First-principles data

Hf-Mo compound Hf₃Mo (space group Immm, orthorhombic), using the Ti₃Mo cell parameters; PET-MAD-S 1.6 (machine-learned potential); lowest zone-centre optic mode frequency (negative when imaginary) 87.48 cm^-1
Zr-V-Ga compound ZrV₂Ga₄ (space group I4/mmm, tetragonal); DFT (PBEsol); mean density of states in a window of roughly ±0.2 eV centred on EF 0.352 states/eV per atom
Cd₂ZnC₃N₆ (space group C2/m, monoclinic), (010)-plane biaxial strain: +2%; r²SCAN+D3(BJ)-ATM; lowest zone-centre optic mode frequency (negative when imaginary) 83.56 cm^-1; mean high-frequency relative permittivity 4.269; directionally averaged long-wavelength refractive index 2.066
D022 VPt3 (space group I4/mmm), +1% biaxial strain in the (100) plane; MACE-MPA-0 (machine-learned potential); cell volume per atom 15 Å³/atom; vs observed: unstrained VPt3 (I4/mmm): volume = 14.58 Å³/atom (diffraction)
cesium sodium aluminum fluoride Cs₂NaAlF₆ (space group Fm3̄m, cubic); DFT-LDA; cell volume per atom 15 Å³/atom; vs observed: Cs2NaAlF6 (R-3m): volume = 16.42 Å³/atom (diffraction)
Zn₃HgSTe₃ (space group P3m1, trigonal), (101̄0)-plane biaxial strain: +1.6%; DFT (PBEsol) (remark: without LO-TO splitting); highest phonon wavenumber at q = 0 (without LO–TO splitting) 294 cm^-1
Ca₂GeI₆ (space group R3̄m, rhombohedral), using the Sr₂GeI₆ cell parameters; DSH (remark: doubtful: the k-mesh, or the interpolation on it, may be too coarse); calculated direct gap Eg,dir 4.337 eV
zirconium sulfide ZrS₂ (space group R3̄m, rhombohedral); GW (G0W0@r²SCAN); calculated direct gap Eg,dir 2.675 eV
Zn₃Cd₂S₂Se₃ (space group Imm2, orthorhombic), under uniaxial strain of -2.25% in the [010] direction; DFT-LDA; calculated direct gap Eg,dir 0.782 eV
scandium gallium nitride Sc₃GaN₄ (space group Pmmm, orthorhombic), (010)-plane biaxial strain: +2.4%; HSE06 hybrid DFT; calculated direct gap Eg,dir 1.597 eV
cooperite (PtS); GFN1-xTB (tight binding) (remark: doubtful: it relaxed to a cell whose proportions differ from the given one's by over 8%); cell volume per atom 19 Å³/atom; vs observed: volume = 18.36 Å³/atom (diffraction)
LaY3Se8 (space group Cm); WC; reciprocal of the direction-averaged inverse hole effective mass 0.935 m0
Hf₄CN₃ (space group P4/mmm, tetragonal); r2SCAN meta-GGA; cell volume per atom 12 Å³/atom
MgPb2SnTe4 (space group C2/m); HSE06 hybrid DFT; calculated band gap 0.7 eV
Ba-Rh-Sn compound BaRh₂Sn (space group R3̄m, rhombohedral); r²SCAN+SOC; cell volume per atom 25 Å³/atom
Ni-Au-Cu compound Ni₂AuCu (space group Cmmm, orthorhombic); HSE06 hybrid DFT; net spin moment 0.5 μB/atom
SbGaO₃ (space group Pcca, orthorhombic); MACE-MPA-0+D3(BJ) (machine-learned potential); formation energy -1.8 eV atom⁻¹
Hg4S3Se (space group I4/mmm); r²SCAN+SOC; cell volume per atom 22 Å³/atom
Sc2CdIn (space group Fm-3m); r2SCAN meta-GGA; calculated density 5.973 g/cm3; mean nearest-neighbour distance 3.059 angstrom; cell length a 7.065 angstrom; avg. NN distance at the Cd site (8 neighbors) 3.059 angstrom
Cr-Fe compound CrFe₄ (space group I4/mmm, tetragonal); SCAN (remark: doubtful); net spin moment 1.6 μB/atom
V-Mo-Cr compound V₂MoCr (space group Fm3̄m, cubic), under uniaxial strain of -0.75% in the [110] direction; MACE-MPA-0 (machine-learned potential); cell volume per atom 13 Å³/atom
Cd3Hg5S6Se2 (space group P3m1); HSE06 hybrid DFT; calculated direct gap Eg,dir 0.445 eV; reciprocal of the direction-averaged inverse hole effective mass 0.220 m0
scandium tungsten boride ScW₂B₄ (space group Immm, orthorhombic); DFT (PBEsol); mean density of states in a window of roughly ±0.2 eV centred on EF 0.204 states/eV per atom; G_VRH 240.0 GPa; modulus of elasticity (Hill average) 566.9 GPa; Poisson's ratio (Hill) 0.181; longitudinal acoustic velocity (polycrystalline average) 7.492 km s⁻¹; speed of sound (shear waves, polycrystal) 4.676 km s⁻¹
Ca3GeO5 (space group P-43m); rigid-ion Morse (force field) (remark: without LO-TO splitting); highest phonon wavenumber at q = 0 (without LO–TO splitting) 942 cm^-1